Compound & Space group & System & Functional & Remark & Result & observed \\
\hline
BaPO3 & P21/c & uniaxial strain ∥ [100]: +1.5% & PET-OMAD-S (machine-learned potential) & - & strain energy 0.507 meV atom⁻¹; uniaxial stress (tension positive) 0.598 GPa & - \\
In2AlN3 & I-4m2 & - & GGA-PBE & - & bulk modulus B0 143 GPa & - \\
HfCoSi & F-43m & -2.25% isotropic strain within the (110) plane & DFT-LDA & - & total magnetic moment per atom 0.06 μB per atom & - \\
PbSnO2 & P4mm & +3.6% biaxial strain in the (001) plane, other dimensions held & rev-vdW-DF2 & - & lowest optical phonon frequency at Γ (imaginary shown as negative) 89.32 cm^-1 & - \\
zinc-blende CdTe & F-43m & - & HSE06@PBE & - & calculated lowest direct band-gap energy E_dir 1.442 eV & band gap = 1.5 eV (zinc blende) \\
Sc2GeSb2Se7 & P-3m1 & - & rev-vdW-DF2 & - & average volume per atom 25.3 Å3/atom & - \\
BeZnSeTe & P3m1 & +1.5% isotropic strain within the (0001) plane & GGA-PBE & without LO-TO splitting & highest optical phonon frequency at Γ 486 cm^-1 & - \\
Ge7C & P3m1 & -1.6% isotropic strain within the (0001) plane & r²SCAN & - & strain energy 6.844 meV atom⁻¹; mean in-plane stress σ∥ (positive = tensile) -3.383 GPa & - \\
AuNi3 & R-3m & keeping the AuCu3 lattice & GGA-PBE & - & N(E) within ~0.2 eV of EF 1.492 states/eV per atom; ⟨vF⟩ 2.309 10⁵ m/s; spin polarisation near the Fermi level -75.08 %; max. atomic spin moment ms 0.689 μ_B & - \\
Cd3SeTe2 & Imm2 & - & WC & - & hole conductivity effective mass (directional harmonic mean) 0.142 m_0 & - \\
KBiHf2O6 & Fm-3m & - & r²SCAN & doubtful: it includes the strain energy of another functional's geometry & ΔHf -2.81 eV atom⁻¹ & - \\
isoferroplatinum (FePt3) & - & - & r²SCAN & not the ground state & total magnetic moment per atom 1.16 μB per atom & Fe0.25Pt0.75 (alloy, Fm-3m): saturation moment per atom = 0.94 μB (4.2 K, magnetization) \\
Pb2BiVO6 & P4/mmm & at 4 GPa & GGA-PBEsol & not the ground state & cell length a 4.115 Å; cell parameter along the c axis 8.042 Å; ρ 9.393 g cm⁻³; average nearest-neighbour interatomic distance 2.103 Å; minimum first-shell coordination distance d_min of Bi 2.058 Å; largest Bi–ligand distance in the first coordination shell 2.229 Å & - \\
InAlSe3 & P63/mmc & - & GGA-PBEsol & - & ΔHf -0.55 eV atom⁻¹ & - \\
Mg3ZnO4 & R-3m & -2% isotropic strain within the (0001) plane & SevenNet-0+D3(BJ) (machine-learned potential) & - & average volume per atom 9.2 Å3/atom & - \\
AgPdMn2As2 & P-4m2 & - & GGA-PBEsol & not the ground state & ρ 8.190 g cm⁻³; average nearest-neighbour interatomic distance 2.560 Å; cell length a 3.846 Å; cell parameter along the c axis 6.497 Å; average nearest-neighbor distance at the 12-coordinate Pd site 2.760 Å & - \\
zinc-blende gallium phosphide & F-43m & - & HSE06@PBE & - & calculated band-gap energy 2.30 eV & band gap = 2.26 eV (300 K) \\
ZrVTi2Si4 & Pmm2 & - & GGA-PBE & - & average volume per atom 15.5 Å3/atom & - \\
alpha-gallium nitride & - & uniaxial strain ∥ [1-100]: -1% & GFN1-xTB (tight binding) & - & strain energy 0.586 meV atom⁻¹; uniaxial stress (tension positive) -1.461 GPa & - \\
Pb2HfTiO6 & Pmm2 & uniaxial strain ∥ [010]: +1% & SevenNet-l3i5 (machine-learned potential) & - & strain energy 0.741 meV atom⁻¹; uniaxial stress (tension positive) 1.717 GPa & - \\
strontium carbide-I & - & - & GGA-PBE & - & average volume per atom 19.3 Å3/atom & volume = 19.09 Å³/atom (diffraction) \\
Pd3Cu3Sb2 & Pmm2 & - & GGA-PBE & - & N(E) within ~0.2 eV of EF 0.384 states/eV per atom & - \\
α′-NaV2O5 & - & input structure: Pmmn, No. 59 & GGA-PBE & doubtful: it includes the strain energy of another functional's geometry & ΔHf -2.34 eV atom⁻¹ & - \\
SiSn & P63mc & - & r²SCAN & - & G_VRH 42.41 GPa; VRH Young's modulus 104.1 GPa; elastic stiffness c11 126.8 GPa; elastic stiffness c12 37.86 GPa; elastic stiffness c13 24.49 GPa & - \\